Computed values

Compound  Symmetry  System  Theory  Remark  Result  observed
ordered Sn0.125Si0.375Ge0.5  #38  -  PET-OMat-S (machine-learned potential)  -  cell volume per atom 24 Å³/atom  -
Bi1 La2  #139  -  PBEsol  -  cell volume per atom 33 Å³/atom  -
O2 Ti1  #154  -  GW (G0W0@PBE)  -  calculated minimum direct energy gap 5.712 eV  O2 Ti1 (anatase, I41/amd): smallest direct gap 3.98 eV (experiment quoted from earlier work)
O2 Si1  #141  -  PBE  -  calculated minimum direct energy gap 6.420 eV  O2 Si1 (P42/mnm): optical gap 8.75 eV (single crystal, 290 K, optical absorption threshold)
zinc-blende YN  -  -  GW (G0W0@PBE)  -  calculated minimum direct energy gap 2.928 eV  YN (Fm-3m): smallest direct gap 1.45 eV (powder, optical absorption edge)
cubic LaAlO3  Pm-3m  -2% uniaxial strain along [110]  PBE  without LO-TO splitting  maximum zone-center phonon frequency (no LO-TO splitting) 677 1/cm  -
Ge1 Se1  -  sheet  PBE  -  CBM depth below vacuum 3.4 eV  -
ordered Sn0.5Si0.5O2  #65  -1% [100] uniaxial strain  PBE  -  cell volume per atom 10 Å³/atom  -
ordered Zr0.375Ti0.625Si  #25  under 2 GPa pressure  PET-OMAD-S (machine-learned potential)  -  cell volume per atom 15 Å³/atom  -
S6 Se1 Zn7  #44  -1.5% biaxial strain parallel to (001), zero out-of-plane strain  mBJ  doubtful: the differences between the cells may be largely numerical noise or rounding  harmonic mean of the directional hole effective masses 0.595 m_e  -
Ir1 Si2  #225  -1.2% [001] uniaxial strain  PBEsol  without LO-TO splitting  maximum zone-center phonon frequency (no LO-TO splitting) 322 1/cm  -
Nb2CoC2  P4/mbm  -  PBE  -  max. atomic spin moment ms 0.220 Bohr magnetons  -
L12 PdCu3  Pm-3m  started as P4/mmm (form 2)  PBE  -  mass density 9.564 g/cm^3; mean distance to the closest neighbouring atom 2.632 angstrom; unit-cell parameter a 3.722 angstrom; shortest Pd nearest-neighbor distance 2.632 angstrom  a = 3.662 Å (α', ordered Cu3Au type)
MnFe2Ge  R-3m  -  PBE  doubtful  electronic DOS in a window of about ±0.4 eV centered on the Fermi energy 0.779 states/eV per atom; max. atomic spin moment ms 2.543 Bohr magnetons  -
Ir2GeSi2  I4/mmm  +2.25% biaxial strain in the (001) plane  r²SCAN  -  electronic DOS in a window of about ±0.2 eV centered on the Fermi energy 0.433 states/eV per atom; strain energy 16.05 meV/atom; half-trace of the in-plane stress tensor (compression negative) 6.624 GPa  -
GaBSb2  R3m  -  PBE  doubtful  electronic DOS in a window of about ±0.2 eV centered on the Fermi energy 0.056 states/eV per atom  -
O3 Pb1 Ti1  #160  -  HSE06  -  calculated band gap Eg 3.3 eV  -
cubic BaCl2  Fm-3m  -  PBE+D3(BJ)  -  total energy with respect to the Pnma structure 3.38 meV/atom  -
ordered AlP0.8As0.2  #44  -1% [100] uniaxial strain  PBEsol  without LO-TO splitting  maximum zone-center phonon frequency (no LO-TO splitting) 445 1/cm  -
MgSnO2  I4mm  -  PBEsol+D3(BJ)  -  cell volume per atom 16 Å³/atom  -
O3 W1  #113  ε_biax = +1.2% in the (001) plane  PBE  doubtful  effective mass of electrons 0.43 m_e  unstrained O3 W1 (P21/c): electron mass 0.9 m_e (298 K, approximate value)
As1 Sc1 Se2 Te2  #187  -  PBE+D3(BJ)  -  mass density 5.934 g/cm^3; mean distance to the closest neighbouring atom 2.787 angstrom; unit-cell parameter a 3.769 angstrom; c-axis length 12.12 angstrom; mean As-site bond distance (CN = 6) 2.896 angstrom  -
rock-salt LaP  -  ε_biax = -1.5% in the (001) plane  PBE+D3(BJ)  -  wavenumber of the lowest-lying optical phonon at the Brillouin zone centre (negative if imaginary) 164.6 1/cm  -
Pt1 Ru9  #187  -  SCAN  -  calculated band gap Eg 0.0 eV  -
Ga1 N2 Y1  #156  ε_biax = +2.4% in the (0001) plane  HSE06  -  calculated band gap Eg 1.7 eV  -
ordered Mg0.5Zn0.5S0.5Se0.5  #156  -  HSE06@PBE  -  calculated band gap Eg 3.1 eV  -
InGaAl2O6  R3  -1.5% uniaxial strain along [11-20]  optB88-vdW  doubtful  harmonic mean of the directional hole effective masses 1.633 m_e  -
Ge2Bi2STe4  Cm  -  LDA  doubtful: it includes the strain energy of another functional's geometry  ΔHf -0.1 eV/atom  -
Al1 Nb1 O6 Pb2  #123  in the Pb2FeNbO6 lattice  PBEsol  -  calculated band gap Eg 1.1 eV  -
As2 In4 N1 P1  #8  ε_biax = -1% in the (001) plane  PET-MAD-S 1.6 (machine-learned potential)  -  cell volume per atom 24 Å³/atom  -
S1 Te1 W1  #8  -  HSE06  -  calculated minimum direct energy gap 1.876 eV  -
C1 Si2  #164  -  LDA  -  electronic DOS in a window of about ±0.2 eV centered on the Fermi energy 0.230 states/eV per atom  -